DFT results

zinc-blende InP [F-43m, cubic] by HSEsol -> volume 25.0 Å³/atom; vs experimental value: volume 25.41 Å³/atom (diffraction)